Q: What does PBE give for ZrNbW in Imma?
A: The mean atomic volume is 19.4 Å3/atom.

Task: estimate the r2SCAN result for Rh₆Ca₂B₃ in Pmm2.
Answer: mean atomic volume 13.7 Å3/atom

Task: estimate the r2SCAN result for CuRbF₄ in Cmcm.
Answer: mean atomic volume 15.7 Å3/atom

Task: estimate the r2SCAN+U result for KCdCrF5 in Pmmm.
Answer: mean atomic volume 18.6 Å3/atom

Task: estimate the r2SCAN result for half-Heusler NiMnAs.
Answer: mean atomic volume 14.7 Å3/atom

Task: estimate the r2SCAN result for Ta₃Ti₂C₃N₂ in I4/mmm.
Answer: mean atomic volume 10.5 Å3/atom

Q: What does r2SCAN+rVV10 give for CaBeO₄H₄ in Cc?
A: The mean atomic volume is 8.1 Å3/atom.

Task: estimate the r2SCAN+U result for V₅Fe₃O₁₂ in P1.
Answer: mean atomic volume 10.2 Å3/atom

Q: What does r2SCAN+rVV10 give for RbGeBr₃ in R3m?
A: The mean atomic volume is 33.7 Å3/atom.
Experimentally, RbGeBr3 (Pna21) has a volume of 34.80 Å³/atom (diffraction).

Task: estimate the r2SCAN result for Fe₂Ca₃O₅I₂ in I4/mmm.
Answer: mean atomic volume 17.7 Å3/atom

Q: What does PBE give for Mn₃NiMgO₈ in Cm?
A: The mean atomic volume is 10.2 Å3/atom.

Q: What does r2SCAN give for AuK₂As in Cmcm?
A: The mean atomic volume is 29.5 Å3/atom.

Task: estimate the r2SCAN result for LiNaGeO₃ in Cc.
Answer: mean atomic volume 12.1 Å3/atom

Q: What does r2SCAN+D4 give for LiH₂PO₄ in Pc?
A: The mean atomic volume is 9.4 Å3/atom.
Experimentally, LiH2PO4 (Pna21) has a volume of 10.29 Å³/atom (diffraction).

Task: estimate the r2SCAN result for CoFe₄Mn₃ in R3̄m.
Answer: mean atomic volume 12.9 Å3/atom

Task: estimate the r2SCAN+U result for TiMnCsOF₅ in Imma.
Answer: mean atomic volume 16.2 Å3/atom